r²SCAN+rVV10 gives LaYSe2F2 (R-3m) a volume per atom of 23 A^3/atom.

DD-r²SCANH with spin-orbit coupling gives CuAl3As2Se2 (P-4m2) a DD-r2SCANH minimum direct gap minus fundamental gap of 0.00 eV.

r2SCAN predicts that the (101) facet of Ba3B2N4 (P212121, orthorhombic) has an E_surf of 0.7 J m-2.

r²SCAN+D4 gives Ge2Si5H2 (Cm, monoclinic) a crystallographic density Dx of 2.57 g cm⁻³ and an energy relative to the most stable decomposition products of 37 meV per atom.

HSE06 predicts that M-YTaO4 (C2/c) has a calculated minimum direct energy gap of 5.87 eV and a calculated band gap with SOC of 5.71 eV. Experimentally, it has an optical gap of 5.0 eV (single crystal, absorption edge from Tauc plots of polarized transmittance) and a band gap of 5.0 eV (transmittance).

r2SCAN gives indium aluminum oxide (InAlO3) (P63/mmc, hexagonal) (temperature: 300, carriers: electrons, doping: 19) a P-wave modulus M as provided to AMSET of 339 GPa.

r2SCAN gives Hf2B3 (Cmcm) a volume per atom of 11 A^3/atom.

r²SCAN+rVV10 gives PbO (Pnma) a calculated band gap of 2.0 eV. In experiments on PbO (tetragonal alpha-PbO (litharge), P4/nmm), the band gap is 1.8 eV (single crystal, reflectivity).